First-principles data

At the hybrid DFT (HSE06) level, epsilon-tricobalt nitride (-1% biaxial strain in the (11-20) plane) shows a net moment of 1.00 μB/atom. At the DFT-PBEsol level, SrMoFeP2 in I-4m2 (spins up-up-down) shows a net moment of 0.15 μB/atom. At the DFT (LDA) level, CdCoSe2 in P-4m2 (remark: not the ground state) shows a net moment of 0.73 μB/atom. At the DFT-PBEsol level, IrCo2 in P-3m1 (+1.6% biaxial strain in the (0001) plane) shows a net moment of 0.00 μB/atom. At the DFT (LDA) level, Pd5Mn2Sb in I4/mmm shows a net moment of 0.00 μB/atom. At the PBEsol+SOC level, MoFe2AuN in P4/mmm shows a net moment of 0.97 μB/atom. According to vdW-DF2, VPd4Au3 in Fmmm (-3% biaxial strain in the (001) plane) has a net moment of 0.00 μB/atom. At the DFT (LDA) level, UCo2Ge2 in I4/mmm (+2.4% biaxial strain in the (001) plane) shows a net moment of 0.47 μB/atom. At the PBEsol+SOC level, PuSi (plutonium monosilicide) in Pm-3m shows a net moment of 2.44 μB/atom. When PuSi (Pnma) is measured, the saturation moment per atom is 0.165 μB (saturation magnetisation). According to hybrid DFT (HSE06), MnPt3Ni12 in P4/mmm has a net moment of 0.99 μB/atom. According to r²SCAN+D3(BJ), HfVPb3S10 in P3m1 (on the lattice of HfVSn3S10) has a net moment of 0.07 μB/atom. According to DFT-PBEsol, MgFeSn2O6 in R3 has a net moment of 0.41 μB/atom. At the hybrid DFT (HSE06) level, CsIrF6 in R-3m shows a net moment of 0.25 μB/atom. According to DFT-PBEsol, TiCo8 in I4/mmm has a net moment of 1.15 μB/atom. According to BEEF-vdW, Co4Ni in Immm (+1.6% biaxial strain in the (100) plane) has a net moment of 1.47 μB/atom. According to DFT-PBEsol, BaRhTeO6 in P312 has a net moment of 0.11 μB/atom.